First-principles data

Compound & Symmetry & System & Method & Remark & Result & lab value \\
\hline
Ga₂O & P1̄ & - & r²SCAN & - & E_f -1.13 eV per atom & Ga2O (phase not stated): formation enthalpy -85 kcal/mol (298 K) \\
MnGeO₃ & R3c & - & r²SCAN & - & B0 202 GPa & - \\
PbSn3S4 & R3 & no spin & r2SCAN+rVV10 & - & calculated direct band gap 1.27 eV & - \\
La2BiS5 & P21/c & - & r2SCAN+rVV10 & - & E_f -1.68 eV per atom & - \\
Ag₂TaNbTe₅ & Fmmm & - & r2SCAN+rVV10 & the magnetic order is undecided & net magnetic moment μ 0.00 μB/atom & - \\
ThTe₂I₂ & C2/m & - & r2SCAN+rVV10 & - & V/N 40.1 Å³ per atom & volume 39.44 Å³/atom (diffraction) \\
Ga5Ge2Bi & R-3m & - & r²SCAN & - & net magnetic moment μ 0.00 μB/atom & - \\
MnFeSe₂I & C2/m & - & r2SCAN+rVV10 & - & density ρ 5.06 g/cc; E_compound − E_competing phases 44 meV per atom; atomization energy per atom 3.63 eV per atom & - \\
Ge₂SiO₆ & Ibam & - & HSE06 & - & calculated energy band gap 5.90 eV & - \\
LiYZrON₂ & R3m & - & HSE06 & - & calculated direct band gap 3.78 eV; calculated band gap in the presence of spin-orbit coupling 3.08 eV & - \\
NpPd₂Sb & P6₃/mmc & - & r2SCAN+rVV10 & the magnetic order is undecided & largest atom-resolved magnetic moment 3.71 μ_B; μ_0M_s 0.56 T; magnitude of the spin polarization at the Fermi level 37 % & - \\
Ba5Ta2W2O13 & Cmcm & - & r²SCAN & - & net magnetic moment μ 0.00 μB/atom & - \\
In7Si & R3m & - & r²SCAN & - & V/N 25.2 Å³ per atom & - \\
HgGa₂SnAs₄ & I4̄ & - & r2SCAN+rVV10 & - & density ρ 6.28 g/cc; E_compound − E_competing phases 26 meV per atom; atomization energy per atom 3.04 eV per atom; density of states at the Fermi energy 0.00 per eV per atom & - \\
BaV₂O₂F₈ & P622 & start: r²SCAN & G0W0@r2SCAN & - & smallest direct quasiparticle gap from G0W0 on top of r2SCAN 8.04 eV; energy difference between the lowest direct and fundamental quasiparticle gaps (G₀W₀, r²SCAN starting point) 0.04 eV & - \\
NbNi₃P₃ & Pbam & - & r2SCAN+rVV10 & - & calculated energy band gap 0.00 eV & - \\
Sr₂WO₄S & P2/c & - & r²SCAN & - & V/N 19.4 Å³ per atom & - \\
La3MoO6 & P-1 & - & r²SCAN & - & calculated energy band gap 1.32 eV & - \\
MoSbO₅ & P1 & - & r2SCAN+rVV10 & - & net magnetic moment μ 0.00 μB/atom & - \\
NiGaO₃ & P1̄ & - & r2SCAN+U & - & density ρ 5.78 g/cc; E_compound − E_competing phases 107 meV per atom & - \\
In2CrTe6 & P-1 & - & r2SCAN+rVV10 & - & E_f -0.30 eV per atom & - \\
ordered K₀.₅Li₀.₅O & Pmmn & - & HSE06 & - & calculated direct band gap 4.50 eV & - \\
ScCrF5 & Imma & - & r2SCAN+U & - & V/N 17.9 Å³ per atom & - \\
PrB₂O₄Cl & P1̄ & - & r2SCAN+rVV10 & - & G 41.3 GPa & - \\